Calculated properties

* monoclinic SnGeSi<sub>6</sub>O<sub>16</sub> (C2), +2% biaxial strain in the (010) plane: HSE06@PBE calculated smallest direct gap 5.832 eV
* zincblende GaP (F-43m): LDA average volume per atom 19.5 Å3/atom [experiment: volume = 20.24 Å³/atom (diffraction)]
* tetragonal MnBaSb<sub>2</sub> (I4/mmm), +2.4% biaxial strain in the (001) plane: PBE (remark: not the ground state) DOS near E<sub>F</sub> (about ±0.2 eV) 0.708 states/eV per atom, spin polarisation in the vicinity of the Fermi level -11.96 %, maximum spin magnetic moment on a single atom 3.779 Bohr magnetons, strain energy 5.217 meV/atom, average in-plane stress (σ<sub>xx</sub> + σ<sub>yy</sub>)/2 (tensile > 0) 1.046 GPa [experiment: MnBaSb2 (I4/mmm): ordered moment = 3.95 μB (for Mn, at 4 K, by neutron diffraction, on a single crystal)]
* orthorhombic MoW<sub>2</sub>NbS<sub>8</sub> (Pmm2): GFN1-xTB (tight binding) lowest zone-center optical phonon frequency (negative if imaginary) 20.32 cm^-1
* orthorhombic PtZnO<sub>3</sub> (Cmcm), at 4 GPa: revPBE calculated smallest direct gap 1.451 eV
* marcasite FeS2 (Pnnm), +1% biaxial strain in the (001) plane: GW (G0W0 from PBE) calculated smallest direct gap 1.044 eV
* B3 AlAs: r²SCAN bulk elastic modulus 76 GPa [experiment: bulk modulus = 77.9 GPa (zincblende)]
* MgCd2Hg3S6 (P3m1): r²SCAN average volume per atom 25.3 Å3/atom
* trigonal Ge<sub>2</sub>VSbTe<sub>5</sub> (P3m1): rev-vdW-DF2 unit-cell parameter a 4.160 Å, lattice constant c 16.67 Å, crystallographic density D<sub>x</sub> 6.355 g/cm³, mean distance to the closest neighbouring atom 2.876 Å, shortest center-to-vertex distance in the Ge coordination polyhedron 2.886 Å, maximum first-shell bond length around germanium 3.090 Å
* orthorhombic AgRb<sub>2</sub>Sb (Cmcm), -0.8% biaxial strain in the (100) plane: PBEsol calculated smallest direct gap 1.240 eV
* tetragonal La<sub>6</sub>MgSi (P4/mmm): PBE DOS near E<sub>F</sub> (about ±0.2 eV) 1.274 states/eV per atom
* PtSnSe<sub>4</sub>, atomically thin sheet, -1.5% biaxial strain in its plane: PET-MAD-S 1.6 (machine-learned potential) strain energy 5.169 meV/atom, average in-plane stress (tensile positive) -1.356 N/m